Calculated properties

With GGA-PBEsol, we obtain for 2H-MoSe2 (P63/mmc) (remark: of the electrons alone, at long wavelengths) an optical refractive index of 3.66 and a birefringence magnitude of 1.29. In experiments on MoSe2 (P63/mmc), the refractive index is 4.8 (2H, at 630 nm, Kramers-Kronig reflectivity) and the size of the birefringence is 1.44 (layered, uniaxial, at 1550 nm, optically negative, spectroscopic ellipsometry). Calculations on cesium arsenide (P63cm, hexagonal) with LAK yield a ΔEf of -0.38 eV per atom. With revPBE+D3, we obtain for rock-salt KCl (Fm-3m) a bulk modulus of 17 GPa. Experimentally, it has a bulk modulus of 18.2 GPa (298 K). With revPBE, we obtain for C16 copper dialuminide a ΔEf of -0.16 eV per atom. Measurements on it find a formation enthalpy of -40.2 kJ/mol (θ). Calculations on Nd2Zr2O7 (Fd-3m) with vdW-DF2 (remark: without LO-TO splitting) yield a maximum zone-center phonon frequency (no LO-TO splitting) of 709 cm^-1. Calculations on Ti3GeC2 (P63/mmc, hexagonal) with MS2 yield an atomic volume of 12.2 Å³ per atom. Calculations on B2 thallium bromide with HSE yield a calculated energy gap of 2.68 eV. Experiment gives it a band gap of 2.66 eV (indirect). With GGA-PBEsol, we obtain for anti-NiAs-type chromium monohydride a spin moment of chromium of 0.00 μ_B. With HSE, we obtain for Au3Y (Pmmn, orthorhombic) a unit-cell edge length a of 5.023 Å, a lattice constant b of 6.148 Å and a cell length c of 5.135 Å. Calculations on tetragonal dimolybdenum nitride with HSE06+D3 yield a ΔEf of -0.31 eV per atom. When it is measured, the formation enthalpy is -81.9 kJ/mol (at 298 K, by combustion calorimetry). With r²SCAN, we obtain for tantalum trichloride (C2/m, monoclinic) a unit-cell edge length a of 6.200 Å, a lattice constant b of 9.867 Å and a ∠(a, c) of 105.85 °. With r²SCAN, we obtain for BaSi2O5 (Pnma) a ΔEf of -3.17 eV per atom. Experimentally, BaSi2O5 (Pnma) has a formation enthalpy of -2553.1 kJ/mol, or -3.3076 eV/atom (298 K).